Computed values

## monoclinic Nb2Sr4Rb3Cs3O12 in C2/m
an estimate of Ce³⁺'s light (PBEsol ΔSCF and a learned potential's force constants) results
estimated Ce³⁺ Stokes shift: 0.46 eV
estimated spectral width of each of the two luminescence bands of trivalent cerium at 300 K: 285 meV

## Cs2NaGdH4F2 in Imm2
an estimate of Ce³⁺'s light (PBEsol ΔSCF and a learned potential's force constants) results
estimated Ce³⁺ Stokes shift: 0.33 eV
estimated spectral width of each of the two luminescence bands of trivalent cerium at 300 K: 324 meV

## KBa2O(PO4) in I4/mcm
an estimate of Ce³⁺'s light (r2SCAN+U ΔSCF and a learned potential's force constants) results
estimated Ce³⁺ Stokes shift: 0.79 eV
estimated spectral width of each of the two luminescence bands of trivalent cerium at 300 K: 357 meV

## tetragonal Sc2Ba3O5Cl2 in I4/mmm
an estimate of Ce³⁺'s light (r2SCAN+U ΔSCF and a learned potential's force constants) results
estimated Ce³⁺ Stokes shift: 0.74 eV
estimated spectral width of each of the two luminescence bands of trivalent cerium at 300 K: 333 meV

## LaGdO3 in Pnma, site: Gd
an estimate of Ce³⁺'s light (r2SCAN+U ΔSCF and a learned potential's force constants) results
estimated Ce³⁺ Stokes shift: 0.33 eV
estimated spectral width of each of the two luminescence bands of trivalent cerium at 300 K: 247 meV

## LaMgBePN4 in P1, site: La2
an estimate of Ce³⁺'s light (PBEsol ΔSCF and a learned potential's force constants) results
estimated Ce³⁺ Stokes shift: 0.31 eV
estimated spectral width of each of the two luminescence bands of trivalent cerium at 300 K: 241 meV

## SrCaBe4Al4N8 in P4/m
an estimate of Ce³⁺'s light (PBEsol ΔSCF and a learned potential's force constants) results
estimated Ce³⁺ Stokes shift: 0.17 eV
estimated spectral width of each of the two luminescence bands of trivalent cerium at 300 K: 173 meV

## orthorhombic CaNaPO4 in Pnma
an estimate of Ce³⁺'s light (PBEsol ΔSCF and a learned potential's force constants) results
estimated Ce³⁺ Stokes shift: 0.36 eV
estimated spectral width of each of the two luminescence bands of trivalent cerium at 300 K: 240 meV